## tetragonal Cu3SbSe4 (I-42m)
B3LYP results
calculated Eg^dir: 0.43 eV
measured: band gap 0.3 eV (stannite type, 298 K)

## orthorhombic Ag2VI3O11 (Pbca), using the r2SCAN-rVV10 relaxed structure
B3LYP results
calculated E_gap: 2.36 eV

## hexagonal Mo5Ge3 (P63/mcm)
PET-OMat (a learned potential that was trained on PBE), at its own relaxed structure and not DFT's results
ΔHf: 0.00 eV per atom

## hexagonal EuIn2As2 (P63/mmc)
r2SCANh results
calculated Eg^dir: 0.14 eV
measured: EuIn2As2 (P63/mmc): band gap 0.1 eV (doped, infrared interband onset)

## baghdadite (Ca3ZrSi2O9)
B3LYP results
V/N: 13.4 Å^3/atom
measured: volume 13.05 Å³/atom (diffraction)

## KAl3(SO4)2(OH)6 (R-3m)
SCAN results
second-order elastic constant C33: 79.1 GPa
second-order elastic constant C44: 46.7 GPa
second-order elastic constant C66: 71.2 GPa

## wulfenite (lead molybdate) (I41/a)
PBEsol results
remark: without LO-TO splitting
highest phonon wavenumber at q = 0 (without LO–TO splitting): 867 cm⁻¹
measured: highest zone-centre phonon 866 cm⁻¹ (powder, Raman)

## Heusler Fe2VSn
r2SCAN results
V/N: 13.8 Å^3/atom
measured: volume 13.23 Å³/atom (diffraction)

## orthorhombic strontium hydroxide (Pnma)
rev-vdW-DF2 results
calculated Eg^dir: 4.25 eV

## trigonal SrCd2Sb2 (P-3m1)
vdW-DF2 results
a: 4.946 Å
c-axis length: 8.111 Å
measured: a = 4.709, c = 7.822 Å (diffraction)

## bixbyite-type thallium(III) oxide
revPBE+D3 results
ΔHf: -0.64 eV per atom
measured: formation enthalpy -394.6 kJ/mol (298.15 K)

## A15 trichromium silicide
r2SCAN+D4 results
second-order elastic constant C33: 411 GPa
second-order elastic constant C44: 154 GPa
second-order elastic constant C66: 154 GPa
measured: C44 128.7 GPa (single crystal, ultrasonic wave speeds)

## MnP-type platinum silicide
r2SCAN+D4 results
a: 5.596 Å
cell length b: 3.598 Å
c-axis length: 5.934 Å
measured: a = 5.577, b = 3.587, c = 5.916 Å (diffraction, on the paper's own axes)

## NaSi3BO8 (P-1)
SCAN results
second-order elastic constant C33: 118 GPa
second-order elastic constant C44: 61.5 GPa
second-order elastic constant C66: 40.4 GPa

## orthorhombic silver tungstate (Pnn2)
SCAN results
ΔHf: -1.38 eV per atom
measured: Ag2WO4 (phase not stated): formation enthalpy -221.2 kcal/mol (298 K)

## zinc-blende AlP (F-43m), on the r2SCAN structure
B3LYP results
calculated Eg^dir: 4.59 eV
measured: smallest direct gap 3.62 eV